How well do first-principles methods describe SrB6 (Pm-3m)?

Band gap: lab: 1.15 eV (cubic hexaboride, single crystal, ARPES); 1.0 eV (cubic hexaboride (CaB6 type), 20 K, ARPES) | calculated: GLLB-SC, on the r2SCAN structure 0.37 eV; HSE06 0.44 eV; RPBE 0.00 eV; r2SCANh 0.45 eV; HSE06 with spin-orbit coupling, on the r2SCAN structure 0.41 eV; r2SCAN 0.00 eV; PBEsol 0.00 eV; HSE03 0.24 eV; r2SCAN+rVV10 0.00 eV; revTPSS 0.00 eV; PBE 0.00 eV; r2SCAN with spin-orbit coupling, on the HSE06 structure 0.00 eV; PBE0 1.08 eV; MS2 0.00 eV
Formation energy: lab: -50.4 kcal/mol, or -0.312 eV/atom (formation enthalpy, 298 K) | calculated: B3LYP -0.531 eV/atom; PBE+D3 -0.469 eV/atom; r2SCAN-L -0.507 eV/atom; PBE0 -0.484 eV/atom; LDA -0.463 eV/atom; RPA@r2SCAN -0.497 eV/atom; HSE06 -0.478 eV/atom; r2SCAN -0.527 eV/atom; vdW-DF2 -0.517 eV/atom; PBEsol -0.447 eV/atom; PBE -0.453 eV/atom; revTPSS -0.467 eV/atom; PET-OMat-S (machine-learned potential) -0.441 eV/atom; LAK -0.515 eV/atom
Debye temperature: lab: 889 K | calculated: PET-OMAD-S (machine-learned potential) 866.6 K; MACE-MPA-0 (machine-learned potential) 775.5 K; PBE 851.4 K; r2SCAN 883 K; PET-MAD-S 1.6 (machine-learned potential) 832 K; PBEsol 854.2 K; optB88-vdW 856.5 K; HSE06 878.6 K; LDA 872.2 K; r2SCAN+D3(BJ) 891.6 K; PET-OMat-S (machine-learned potential) 866.6 K